DFT results

At the PBE0 level, Rb2LiTlF6 (Fm-3m) shows a calculated band gap of 6.33 eV.
According to DFT-PBE, YIrPtGa2 (P4/nmm) has a net moment of 0.00 μB per atom.
At the DFT-HSE06 level, LaLuY2O6 (R3) shows a volume of 14.9 Å³ per atom.
According to DFT-r2SCAN, RbLiBeF4 (P63) has a density of 2.93 g/cm³, an energy above competing phases of -5 meV/atom and a cohesive energy of 4.71 eV/atom.
At the DFT-r2SCAN level, NaGe2 (I41/amd) shows a calculated band gap of 0.00 eV.
At the DFT-r2SCAN level, TiOsP (Ima2) shows an energy of formation of -0.91 eV per atom.
According to DFT-r2SCAN, BaSrB2O5 (P-1) has a volume of 14.7 Å³ per atom.
According to r2SCAN+rVV10 fit to orders, Cs3Ni2I7 (I4/mmm) (transition: Néel) has a Curie-Weiss temperature by the fit to orders of -1007 K, a magnon bandwidth by the fit to orders of 195 meV and a magnon speed by the fit to orders of 111.2 km/s.
According to DD-r2SCANH, LiSi2BO6 (C2) has a calculated band gap of 9.84 eV.
At the constrained RPA (on PBEsol's bands without spin) level, barium cuprate (BaCuO2) (Cmcm) shows a repulsion U in the frontier d bands by constrained RPA of 2.7 eV, a ratio U/W of the frontier d bands by constrained RPA of 3.04 and a ratio of the cost of moving an electron between two ions to its orbitals' spread by hopping of 4.11.
According to optB86b-vdW, lutetium sesquiselenide (Lu2Se3) (R-3c) has a density of 7.26 g/cm³.
At the DFT-PBE level, ZrRhGa (P-62m) shows a bulk modulus of 147 GPa.
According to DFT-r2SCAN, RbFe2F6 (I41) has a net moment of 0.00 μB per atom.
According to r2SCANh, NaBeP (P4/nmm) has a net moment of 0.00 μB per atom.
According to DFT-PBEsol, CsAlTiO4 (C2/m) has an energy of formation of -2.85 eV per atom.
At the the Wannier-Mott model (on r2SCAN's masses and permittivity) level, LiZn2AlS4 (I-4) shows a calculated binding energy of the exciton that the optical gap counts of 0.11 eV.
At the PBEsol, Reuss's bound at 300 K level, ScSbTe (P4/nmm) shows a Reuss bulk modulus at 300 K by PBEsol of 68 GPa.
According to DFT-r2SCAN, SrIr2P2 (P3221) has a volume of 18.6 Å³ per atom.
According to HSEsol, Sc4OsBrCl3 (P-1) has a calculated least direct gap of 1.39 eV, a calculated band gap with spin-orbit coupling of 1.24 eV, a density of 4.69 g/cm³ and an energy above competing phases of 5 meV/atom.
According to HSE06+D3, CdI2-type magnesium diiodide (P-3m1) has a calculated band gap of 4.41 eV.
According to DFT-r2SCAN, AuTaS3 (Cmcm) has a density of 8.47 g/cm³, an energy above competing phases of 42 meV/atom and a cohesive energy of 4.78 eV/atom.
At the DFT-r2SCAN level, LiTlPdF6 (R-3) shows a volume of 14.0 Å³ per atom.
According to r2SCAN+U, CaMnSi2O6 (C2) has a volume of 12.0 Å³ per atom. When CaMnSi2O6 (C2/c) is measured, the volume is 11.65 Å³/atom (diffraction).
At the DFT-PBE level, Ta3MnFe2 (P-3m1) shows a net moment of 0.29 μB per atom.